As measured, Ge2Bi2Te5 (P-3m1) has a formation enthalpy of -210 kJ/mol (powder, 298 K, EMF of concentration cells). With r²SCAN, we obtain for Ge$_{2}$Bi$_{2}$Te$_{5}$ (space group Cm, #8) a formation energy of -0.10 eV/atom. With MACE-MPA-0 (machine-learned potential), we obtain for AlYSc$_{2}$O$_{6}$ (space group P4/mmm, #123) a formation energy of -2.57 eV/atom. Calculations on chalcopyrite AgInS$_{2}$ with PET-OMat-S (machine-learned potential) yield a formation energy of -0.45 eV/atom. With SevenNet-0 (machine-learned potential), we obtain for HfSn$_{2}$GeO$_{8}$ (space group Cmm2, #35) a formation energy of -2.12 eV/atom. With SCAN, we obtain for HfTaAlC (space group P$\bar{3}$m1, #164) (remark: doubtful: it includes the strain energy of another functional's geometry) a formation energy of -0.65 eV/atom. With GGA-PBE, we obtain for ScGeSbTe4 (space group I-4m2) a formation energy of -0.39 eV/atom. With SevenNet-l3i5 (machine-learned potential), we obtain for BaPbRu$_{2}$O$_{6}$ (space group P4/nbm, #125) a formation energy of -1.31 eV/atom. With GGA-PBEsol, we obtain for PbZnSeTe (space group R3m) a formation energy of -0.32 eV/atom. Calculations on Ni$_{2}$NF (space group R3m, #160) with GGA-PBEsol (remark: doubtful) yield a formation energy of -0.31 eV/atom. With SevenNet-l3i5 (machine-learned potential), we obtain for TiRu$_{2}$Ag (space group Fm$\bar{3}$m, #225) a formation energy of 0.06 eV/atom. Calculations on InGa3P2As2 (space group Amm2) with r²SCAN (remark: doubtful: it includes the strain energy of another functional's geometry) yield a formation energy of -0.42 eV/atom. Calculations on SnGeTe2 (space group P21/m) with SCAN (remark: doubtful: it includes the strain energy of another functional's geometry) yield a formation energy of -0.10 eV/atom.